DFT results

We ran r²SCAN on B20 nickel monosilicide (remark: doubtful: the average over energy may be far from the value at the Fermi level itself, and can even change the other way) and found that its density of states within about 0.2 eV of the Fermi level is 0.321 states/eV per atom. We ran revPBE+D3(BJ) on hexagonal Cu₃PSb [P6̄m2] and found that its density of states within about 0.2 eV of the Fermi level is 0.663 states/eV per atom. When tetragonal Pb₂HfNbO₆ [P4/mmm] (+0.75% biaxial strain in the (100) plane) is calculated with PBE (remark: doubtful), the density of states within about 0.2 eV of the Fermi level is 0.359 states/eV per atom. We ran PBE on ZrGeN2 [P4/mmm] and found that its density of states within about 0.2 eV of the Fermi level is 0.387 states/eV per atom and its mean Fermi velocity is 6.933 10⁵ m/s. When trigonal NbW₃CN₃ [P3m1] is calculated with r²SCAN, the density of states within about 0.2 eV of the Fermi level is 0.370 states/eV per atom. We ran LDA on hexagonal CdZnSi [P6̄m2] (at 12 GPa) and found that its density of states within about 0.2 eV of the Fermi level is 0.343 states/eV per atom. We ran PBEsol on rhombohedral Ti₄WC₅ [R3̄m] and found that its density of states within about 0.2 eV of the Fermi level is 0.246 states/eV per atom. We ran r²SCAN on zinc-blende gallium bismuthide and found that its density of states within about 0.2 eV of the Fermi level is 0.064 states/eV per atom. When tetragonal Ru₄HfNbSi₄ [P4/mmm] is calculated with r²SCAN, the density of states within about 0.2 eV of the Fermi level is 0.549 states/eV per atom. We ran r²SCAN on trigonal NiTeSe [P3m1] (+2% uniaxial strain along [0001]) and found that its density of states within about 0.2 eV of the Fermi level is 0.434 states/eV per atom and its mean Fermi velocity is 5.512 10⁵ m/s. We ran PBEsol on cubic perovskite cadmium titanate and found that its density of states within about 0.2 eV of the Fermi level is 0.016 states/eV per atom. We ran WC on AuCu3-type YIn₃ and found that its density of states within about 0.2 eV of the Fermi level is 0.468 states/eV per atom. We ran PBE on trigonal HfZrSnS₆ [P3m1] (at 6 GPa) and found that its density of states within about 0.2 eV of the Fermi level is 0.430 states/eV per atom. When Ni3Ag3Sn2 [Pm] is calculated with r²SCAN, the density of states within about 0.2 eV of the Fermi level is 0.445 states/eV per atom. We ran r2SCAN+rVV10 on orthorhombic PbSiCSn [Pmm2] (+2% uniaxial strain along [010], other dimensions held) and found that its density of states within about 0.2 eV of the Fermi level is 0.254 states/eV per atom and its mean Fermi velocity is 9.263 10⁵ m/s. We ran SCAN on orthorhombic AuAg₂Sn [Pmm2] and found that its density of states within about 0.2 eV of the Fermi level is 0.274 states/eV per atom. We ran PBE on tetragonal LaMgGe [I4₁md] (on the lattice of LaAlGe) and found that its density of states within about 0.2 eV of the Fermi level is 0.810 states/eV per atom. When orthorhombic MoTi₃Si₄ [Pmmm] is calculated with PBEsol, the density of states within about 0.2 eV of the Fermi level is 0.605 states/eV per atom. We ran PBE on Co4HfZrSi4 [C2/m] (+1.5% biaxial strain in the (100) plane, other dimensions held) and found that its density of states within about 0.2 eV of the Fermi level is 0.607 states/eV per atom, its energy relative to the unstrained cell is 7.880 meV/atom and its mean in-plane stress, positive in tension is 5.937 GPa. When S [Pbam] is calculated with PBE+D3(BJ), the density of states within about 0.2 eV of the Fermi level is 0.490 states/eV per atom and the mean Fermi velocity is 7.403 10⁵ m/s. When cubic Ni (nickel) [Fm3̄m] is calculated with SCAN, the density of states within about 0.2 eV of the Fermi level is 1.123 states/eV per atom, the mean Fermi velocity is 3.811 10⁵ m/s, the spin polarisation near the Fermi level is -75.45 % and the largest spin moment on one atom is 0.844 μB. Measurements on it find an ordered moment of 0.6 μB (for Ni, reduced to saturation at 0 K). We ran PBEsol on orthorhombic Mg₃Cu₅ [C222] (-2% uniaxial strain along [001]) and found that its density of states within about 0.2 eV of the Fermi level is 0.305 states/eV per atom, its energy relative to the unstrained cell is 1.838 meV/atom and its uniaxial stress, positive in tension is -2.221 GPa. We ran PBE on WMoN2 [P-6m2] (-2% biaxial strain in the (0001) plane) and found that its density of states within about 0.2 eV of the Fermi level is 0.553 states/eV per atom, its mean Fermi velocity is 6.266 10⁵ m/s, its energy relative to the unstrained cell is 17.49 meV/atom and its mean in-plane stress, positive in tension is -14.05 GPa. We ran PBEsol on tetragonal MoGeSi [I4mm] (+3% uniaxial strain along [110]) (remark: doubtful) and found that its density of states within about 0.2 eV of the Fermi level is 0.130 states/eV per atom. We ran optB88-vdW on beta-brass (CuZn) and found that its density of states within about 0.2 eV of the Fermi level is 0.252 states/eV per atom, its mean Fermi velocity is 13.69 10⁵ m/s, its shear modulus (Hill average) is 26.53 GPa, its Young's modulus (Hill average) is 73.69 GPa, its elastic constant C11 is 114.6 GPa and its elastic constant C12 is 108.3 GPa. Measurements on it find a shear modulus of 36.9 GPa (298 K, Hill average of single-crystal elastic constants, ultrasonic), a C11 of 129.1 GPa (bcc, single crystal, ordered) and a C12 of 109.7 GPa (298 K, adiabatic). Measurements on CuZn (bcc) find a Young's modulus of 98.067 GPa (polycrystal). We ran PBE on monoclinic Fe₅Ni₂ [C2/m] (+1.2% biaxial strain in the (001) plane) and found that its density of states within about 0.2 eV of the Fermi level is 1.011 states/eV per atom, its spin polarisation near the Fermi level is -54.46 %, its largest spin moment on one atom is 2.680 μB, its energy relative to the unstrained cell is 3.255 meV/atom and its mean in-plane stress, positive in tension is 3.966 GPa. When antiperovskite Sc₃InN is calculated with LDA, the density of states within about 0.2 eV of the Fermi level is 0.438 states/eV per atom. We ran PBEsol on cubic CuPtNiGa [F4̄3m] and found that its density of states within about 0.2 eV of the Fermi level is 0.546 states/eV per atom and its mean Fermi velocity is 5.311 10⁵ m/s. When tetragonal NaSb [P4/mmm] (on the lattice of NaBi) is calculated with optB88-vdW, the density of states within about 0.2 eV of the Fermi level is 0.430 states/eV per atom and the mean Fermi velocity is 9.764 10⁵ m/s. When monoclinic Au₇In₃ [C2] is calculated with PBE+D3(BJ), the density of states within about 0.2 eV of the Fermi level is 0.281 states/eV per atom. We ran PBEsol on tetragonal Ag₂NiSn [P4/nmm] (+3% biaxial strain in the (110) plane, other dimensions held) and found that its density of states within about 0.2 eV of the Fermi level is 0.504 states/eV per atom and its mean in-plane stress, positive in tension is 6.245 GPa. We ran PBEsol on trigonal CoPd [P3m1] and found that its density of states within about 0.2 eV of the Fermi level is 1.061 states/eV per atom, its spin polarisation near the Fermi level is -69.87 % and its largest spin moment on one atom is 1.993 μB. In the lab, CoPd (alloy, Fm-3m) shows an ordered moment of 2 μB (for Co, neutron diffuse scattering).